Computed values

compound; symmetry; case; theory; remark; result; experimental value
SnGe; F-43m; -; r2SCAN+rVV10; -; formation energy per atom 0.03 eV/atom; -
lepidocrocite (HFeO2); Cmcm; at 2.5 GPa; PBEsol; "not the ground state; doubtful: the cell's symmetry or starting geometry may have kept it from a lower structure"; atomic volume 7.5 Å³/atom; HFeO2 (Cmcm) at ambient pressure: volume = 9.26 Å³/atom (diffraction)
Fe3O13Ta4; Cm, #8; -; PBE+U; -; max. atomic spin moment ms 3.700 μ_B; -
Cu9Pt2Rh; P4/mmm, #123; -; PBEsol; -; computed electronic band gap 0.00 eV; -
LaYAl2O6; P4/mmm; -; PBEsol; doubtful; orientationally averaged effective hole mass (harmonic average) 0.832 m₀; -
N8SiTi5; F-43m, #216; +1% isotropic strain within the (001) plane; PET-MAD-S 1.6 (machine-learned potential); -; "strain-induced change in total energy 2.440 meV atom⁻¹; ⟨σ∥⟩ (tension positive) 3.776 GPa"; -
AgCuMg; Imma, #74; uniaxially strained by +1% along [010]; PBEsol; -; "a-axis length 4.962 angstrom; cell parameter along the b axis 5.512 angstrom; unit-cell edge length c 7.177 angstrom; density ρ 6.623 g/cm^3; average distance from each atom to its closest neighbor 2.659 angstrom; shortest Ag nearest-neighbour distance 2.580 angstrom"; -
ordered AlAs0.5Sb0.5; R3m, #160; -; optB88-vdW; -; lowest Γ-point phonon frequency excluding acoustic modes (imaginary reported as negative) 62.11 1/cm; -
HgZn7Se4S4; Pm; +1% biaxial strain in the (001) plane; PBEsol; -; orientationally averaged effective hole mass (harmonic average) 0.324 m₀; -
LuNi5; P6/mmm; +1.12% shear strain between [0001] and [11-20]; PBE; -; "DOS within ~0.2 eV of EF 1.023 states/eV per atom; spin polarisation near the Fermi level -33.17 %; max. atomic spin moment ms 0.372 μ_B; strain-induced change in total energy 0.372 meV atom⁻¹; stress in shear 0.795 GPa"; -
zinc blende indium monoarsenide; F-43m, #216; -; PBEsol; -; atomic volume 28.3 Å³/atom; volume = 27.79 Å³/atom (diffraction)
B4 magnesium monoxide; -; -2% isotropic strain within the (10-10) plane; PBE; -; "strain-induced change in total energy 5.053 meV atom⁻¹; ⟨σ∥⟩ (tension positive) -3.145 GPa"; -
SnSiNSb; P3m1; at 6 GPa; rev-vdW-DF2; -; "a-axis length 3.617 angstrom; unit-cell edge length c 7.675 angstrom; density ρ 5.395 g/cm^3; average distance from each atom to its closest neighbor 2.083 angstrom; shortest Sn nearest-neighbour distance 2.322 angstrom; maximum distance from Sn to its first-shell neighbors 2.322 angstrom"; -
MnO6Pb2Ti; P4/mmm, #123; -; RPBE; -; atomic volume 12.4 Å³/atom; -
VSeTe; -; sheet, +1% biaxial strain in its plane; SevenNet-l3i5 (machine-learned potential); -; "strain-induced change in total energy 1.886 meV atom⁻¹; average in-plane stress (tensile positive) 0.856 N/m"; -
NbTe2Y; P-3m1, #164; -; PBEsol; -; "DOS within ~0.2 eV of EF 0.521 states/eV per atom; Fermi velocity averaged over the Fermi surface 2.940 10⁵ m/s"; -
cubic BaSnO3; Pm-3m; -0.5% uniaxial strain along [001]; revPBE; doubtful: it includes the strain energy of another functional's geometry; strain-induced change in total energy 0.581 meV atom⁻¹; -
O6RuSnSr2; I4/m, #87; uniaxially strained by +1.2% along [100]; PBE; not the ground state; "unit-cell edge length c 8.174 angstrom; density ρ 6.148 g/cm^3; average distance from each atom to its closest neighbor 2.134 angstrom; shortest O nearest-neighbour distance 1.979 angstrom; maximum distance from O to its first-shell neighbors 2.108 angstrom; mean lateral strain ε_lat -0.357 %"; -
Re2SSeTe2; P3m1; -; LDA; -; DOS within ~0.2 eV of EF 0.768 states/eV per atom; -
ordered Ge0.3Si0.7; Cm, #8; uniaxially strained by -1.2% along [100]; PBE; -; "a-axis length 20.16 angstrom; cell parameter along the b axis 3.934 angstrom; unit-cell edge length c 5.567 angstrom; density ρ 3.236 g/cm^3; average distance from each atom to its closest neighbor 2.378 angstrom; shortest Si nearest-neighbour distance 2.354 angstrom"; -
C4Ge2PbSi5; Pmm2, #25; -; GFN1-xTB (tight binding); -; computed electronic band gap 0.42 eV; -
CuGaO8W2; P2, #3; uniaxially strained by -2.4% along [001]; r2SCAN+D3(BJ); -; atomic volume 10.5 Å³/atom; -
CoTi; Pm-3m, #221; -; LDA; "not the ground state; doubtful"; atomic volume 12.2 Å³/atom; -
β-strontium disilicide; I4_1/amd, #141; -; MACE-MPA-0 (machine-learned potential); -; "GH 32.35 GPa; aggregate Young's modulus Y (VRH) 81.91 GPa"; -